Simulation summary

Compound & Symmetry & System & Functional & Remark & Result & measured \\
\hline
GeI₃ & R3̄ & at 8 GPa & DFT (LDA) & - & volume 28.8 Å³ per atom & - \\
C4S6 & P21/c & - & r²SCAN+D3(BJ) & doubtful & mean electron mass 1.49 electron masses & - \\
Sr₄Sn₃O₁₀ & I4/mmm & - & DFT-r2SCAN & - & calculated smallest direct gap 3.116 eV & - \\
InAl₃As₂P₂ & P3m1 & - & DFT (LDA) & - & mean electron mass 0.35 electron masses & - \\
Co₅B₂ & Cmmm & - & DFT-PBEsol & without LO-TO splitting & top optical phonon 647 cm⁻¹ & - \\
NbWCo₈ & P4/m & - & DFT-r2SCAN & - & density of states within about 0.2 eV of the Fermi level 0.755 states/eV per atom; spin polarisation near the Fermi level -58.59 %; largest spin moment on one atom 1.562 μB & - \\
In₄SbAs₃Si₄S₄ & R3m & - & DFT (LDA) & - & density of states within about 0.4 eV of the Fermi level 0.081 states/eV per atom & - \\
BaCd4GeSi2 & P4/mmm & - & DFT-r2SCAN & - & elastic constant C33 87.26 GPa; elastic constant C44 36.31 GPa; Poisson's ratio (Hill average) 0.290; longitudinal speed of sound in a polycrystal 3.867 km/s; transverse speed of sound in a polycrystal 2.103 km/s; elastic Debye temperature 243.5 K & - \\
Ti2SnSe6 & P-31m & +3.6% shear strain between [11-20] and [1-100] & LDA+SOC & - & density of states within about 0.2 eV of the Fermi level 0.382 states/eV per atom & - \\
Hf₅SSe₅Te₄ & P3m1 & - & rev-vdW-DF2 & - & energy of formation -1.16 eV per atom & - \\
Au₂AlGaSSe₃ & P1 & with the lattice vectors of Ag₂AlGaSSe₃ & PET-MAD-S 1.6 (machine-learned potential) & - & bulk modulus 34 GPa & - \\
Ce2S2Te & I4/mmm & - & r²SCAN+SOC & - & density of states within about 0.2 eV of the Fermi level 0.938 states/eV per atom; largest spin moment on one atom 0.951 μB; largest orbital moment on one atom, in size 0.093 μB & - \\
Fe₂CoAlC & P4/mmm & - & DFT-HSE06 & - & density of states within about 0.2 eV of the Fermi level 0.207 states/eV per atom; spin polarisation near the Fermi level -56.68 %; largest spin moment on one atom 2.391 μB & - \\
FeN₃O₃Br & P6₃mc & at 3 GPa & HSE06+D3 & doubtful & hole mass (harmonic mean over directions) 2.891 m_e & - \\
K₂MgIBr₃ & Immm & at 1.5 GPa & DFT-PBEsol & - & volume 32.7 Å³ per atom & - \\
MgCd4S3Te2 & R3m & - & DFT-r2SCAN & - & mean electron mass 0.16 electron masses & - \\
MoBiF₆ & R3̄ & - & DFT-PBEsol & - & reflectance at 589 nm 10.32 %; refractive index at 589 nm 1.876; extinction coefficient at 589 nm 0.311; refractive index at 193 nm 1.984; extinction coefficient at 193 nm 0.545 & - \\
Cu₂GeS₂Te & Imm2 & - & DFT-PBEsol & - & energy of formation -0.26 eV per atom & - \\
Mg₂HgO₃ & P2/m & with the lattice vectors of Mg₂CdO₃ & DFT-PBEsol & - & reflectance at 589 nm 19.58 %; refractive index at 589 nm 2.539; extinction coefficient at 589 nm 0.323; refractive index at 193 nm 1.699; extinction coefficient at 193 nm 0.782 & - \\
TlNbF₈ & Amm2 & - & DFT-PBEsol & - & mean electronic relative permittivity 3.039; long-wavelength refractive index (mean over directions) 1.743; lowest optical phonon at the zone centre (negative if imaginary) 22.22 cm⁻¹ & - \\
gold(III) chloride (AuCl₃) & P2₁/c & under biaxial strain of +1% in the (001) plane, other dimensions fixed & rev-vdW-DF2 & doubtful & hole mass (harmonic mean over directions) 1.998 m_e & - \\
Ba₂TlO₃F & P4/nmm & - & SevenNet-l3i5 (machine-learned potential) & - & volume 19.2 Å³ per atom & - \\
Ba2CuOsO6 & I4/m & - & DFT-PBEsol & - & density of states within about 0.2 eV of the Fermi level 0.732 states/eV per atom; spin polarisation near the Fermi level 52.32 %; largest spin moment on one atom 0.761 μB & - \\
V₉Cu & Cmmm & - & DFT-PBEsol & - & volume 12.8 Å³ per atom & - \\
Hf2TaPtS8 & P3m1 & - & vdW-DF2 & - & volume 23.0 Å³ per atom & - \\
scheelite-type LuVO4 & I41/a & - & DFT-PBEsol & - & volume 11.2 Å³ per atom & LuVO4 (I41/amd): volume = 12.80 Å³/atom (298 K, diffraction) \\
NaLiBeGeSe₄ & I4̄ & -1% strain applied along the [001] axis & revTPSS & - & volume 23.1 Å³ per atom & - \\
RuRhFe₂P₄ & Pm & - & DFT-r2SCAN & - & density 7.334 g/cm³; mean distance to the nearest neighbour 2.240 Å; lattice constant a 5.270 Å; lattice constant b 3.212 Å; lattice constant c 5.880 Å; β of the conventional cell 90.09 ° & - \\
Ti₃MoAl₂ & Cmmm & ε_biax = +3% in the (100) plane & PET-MAD-S 1.6 (machine-learned potential) & - & energy relative to the unstrained cell 20.12 meV/atom; mean in-plane stress, positive in tension 6.348 GPa & - \\
indium oxide (In₂O₃) & C2/m & at 4 GPa & DFT-PBEsol & - & hole mass (harmonic mean over directions) 1.175 m_e & - \\
SiGe & P-6m2 & +1.5% biaxial strain in the (10-10) plane & DFT-PBEsol & without LO-TO splitting & top optical phonon 445 cm⁻¹ & Si0.5Ge0.5 (diamond-type random alloy, Fd-3m): highest zone-centre phonon = 490 cm⁻¹ (film, 300 K, Raman scattering) \\
Rb3CrTe4 & I-43m & -1.5% biaxial strain in the (001) plane & DFT-HSE06 & - & net moment 0.12 μB per atom & - \\